PbInO2 in R-3m
functional: LDA
ΔHf: -1.43 eV/atom

Li2RuO3 in C2/m
functional: r2SCAN
shear elastic modulus: 81 GPa
E: 202 GPa

NaNd3GeS7 in P6_3, hexagonal
functional: HSE06
density: 4.70 g/cm^3
ΔE vs. competing phases: 7 meV atom⁻¹
measured: density = 4.905 g/cm³ (hexagonal, single crystal, calculated from X-ray cell)

Ti3AlC4 in Pm-3m, cubic, (100) facet
functional: the study of adsorption in HSE06+D4 (starting from r2SCAN's structures)
S* adsorption energy ΔE_ads (hybrid DFT, HSE06+D4): -2.07 eV

Ti7Nb8C16Bi in P-1
functional: PBEsol
total magnetic moment per atom: 0.00 μ_B/atom

Ag2CdSiTe4 in I-4, tetragonal
functional: the study of doping limits (r2SCAN+rVV10, against HSE06's band edges)
n-type Fermi-level limit below EC: 0.77 eV
p-type Fermi-level pinning energy above the valence-band maximum: 0.19 eV

WMo8 in I4/mmm, tetragonal
functional: r2SCAN
atomic volume: 15.7 Å^3/atom

Zr2MnFe3 in P6_3/mmc, hexagonal
functional: r2SCAN
shear elastic modulus: 79 GPa
E: 196 GPa

TiW2O8 in P2/c
functional: HSE06
calculated band-gap energy: 3.72 eV

wurtzite AlN in P6_3mc, hexagonal, Fe_Al
functional: the study of a defect (r2SCAN, along one configuration coordinate)
full width at half maximum of the defect emission at 300 K: 0.56 eV
Huang–Rhys parameter S of the defect center: 7.4

CaB4 in P4/mbm, (101) surface
functional: r2SCAN
surface energy per unit area: 2.13 J m⁻²

Cu8Si in I4/mmm, interstitial Cl
functional: r2SCAN
remark: with the framework broken
binding energy of a single interstitial Cl atom: -3.53 eV

Gd7BiNi8O16 in C2/m, monoclinic
functional: HSE06
remark: the magnetic order is undecided
total magnetic moment per atom: 0.22 μ_B/atom

Hg2CdTe2S in Cmc21
functional: r2SCAN+rVV10
density: 7.10 g/cm^3
ΔE vs. competing phases: 56 meV atom⁻¹
atomisation energy per atom: 2.13 eV/atom

LaZn3As3 in Pnma, orthorhombic
functional: derived from HSE06, and from the study of doping limits (r2SCAN, against HSE06's band edges)
width of the Fermi-level window between the doping limits: 1.31 eV

Sr6Ga5N in R-3c, rhombohedral, (10-14) facet
functional: r2SCAN
remark: on (10−14), next to Sr
activation barrier Ea for NH3(ads) dissociation calculated with the r2SCAN functional: 0.55 eV
r2SCAN saddle-point energy for NH3 dissociation: -0.197 eV

CaV3O8 in C2/m
functional: harmonic phonons (r2SCAN, with PBEsol+U's Born charges)
lowest zone-center optical phonon frequency from r2SCAN (imaginary modes shown as negative): 86 cm-1
ω_max(Γ) (r2SCAN, no LO-TO splitting): 975 cm-1
ω_min at cell-doubling q-points (r2SCAN, negative if imaginary): -36 cm-1
most negative vibrational frequency with the r2SCAN meta-GGA (0 if all frequencies are real): -36 cm-1
highest frequency in the r²SCAN phonon dispersion: 1007 cm-1

Hf5ZrN5 in C2/m, monoclinic, C_i
functional: r2SCAN
binding energy of a single interstitial C atom: 2.36 eV
ΔV on adding one C atom: 2.0 Å³
change in total magnetic moment of the cell on adding one C atom: 0.00 Bohr magnetons

Ta3GeC2 in P6_3/mmc, hexagonal, (10-12) facet
functional: r2SCAN
surface energy per unit area: 1.84 J m⁻²

Ba3Pt2O7 in Cc, monoclinic
functional: r2SCAN+rVV10
density: 7.95 g/cm^3
ΔE vs. competing phases: 87 meV atom⁻¹
atomisation energy per atom: 5.14 eV/atom
measured: Ba3Pt2O7 (hexagonal, P-62c): density = 7.99 g/cm³

Rb2CrO4 in Pnma
functional: HSE06
calculated band-gap energy: 4.60 eV

BaCuScSe3 in Cmcm, orthorhombic
functional: r2SCAN+rVV10
atomic volume: 23.8 Å^3/atom

Ga7SbSi8O28 in P1, triclinic
functional: r2SCAN
total magnetic moment per atom: 0.00 μ_B/atom

Sr4AuCd3 in Pmm2, (001) surface
functional: r2SCAN
ΔE_ads of undissociated N2 at the r²SCAN level: -0.24 eV

Sc3InS6 in R3, rhombohedral
functional: r2SCANh
ΔHf: -1.84 eV/atom

Ti3Mn2Rh in P-3m1, trigonal, (11-22) facet
functional: r2SCAN
surface energy per unit area: 2.27 J m⁻²

Ga7Te10 in R32, rhombohedral
functional: r2SCAN+rVV10
density: 5.48 g/cm^3
ΔE vs. competing phases: -2 meV atom⁻¹
atomisation energy per atom: 3.11 eV/atom

MnRu4Ga3 in I4/mmm, tetragonal
functional: r2SCAN
atomic volume: 13.4 Å^3/atom

Ca7HgSi8Te8O48 in P312, trigonal
functional: r2SCANh
ΔHf: -2.21 eV/atom

Cu3TaTe2Se2 in Cmm2, (110) surface, atoms: as cut
functional: HSE06, as a correction to r2SCAN+rVV10
ionization energy I from DFT-HSE06: 4.48 eV
electron affinity χ calculated with HSE06: 2.71 eV

hP12-WB2
functional: r2SCAN
total magnetic moment per atom: 0.00 μ_B/atom

kyawthuite (BiSbO4) in C2/c, monoclinic
functional: r2SCAN
atomic volume: 13.1 Å^3/atom
measured: volume = 12.86 Å³/atom (293 K, diffraction)